Compound	Symmetry	Theory	Mean atomic volume [Å^3/atom]	observed
Pb4SnS5	I4/mmm, no. 139	r²SCANh	26.1	-
gallium(III) phosphate	C2221, no. 20	B3LYP	15.4	volume = 13.89 Å³/atom (diffraction)
Ba2IrO4	I4/mmm	r2SCAN	15.4	-
LuWN2	Pnma, no. 62	r²SCAN+rVV10	11.4	-
Sc4S3	Cmmm, no. 65	r2SCAN	19.2	-
La5B2O2N4	C2/m, no. 12	PBEsol	14.8	-
La(CN2)Br	P21/m, no. 11	r2SCAN	17.0	-
Cu2HgSiTe3S	Cm	r2SCAN	25.7	-
Bi4O7	P-1, no. 2	r2SCAN	15.6	volume = 15.47 Å³/atom (diffraction)
Li3Fe5Cr10O24	Cm, no. 8	r²SCAN+U	10.2	-
ScInS3	Cmc21, no. 36	HSEsol	23.3	-
Fe14O15	P-1, no. 2	r²SCAN+U	10.3	-
CuMnCl3	R-3, no. 148	r²SCAN+U+rVV10	20.9	-
KNbWO6	Ima2, no. 46	r2SCAN	15.8	-
PbSiTeO6	P312, no. 149	HSE06	13.1	-
cesium pentatitanate	C2/m, no. 12	r²SCANh	15.6	-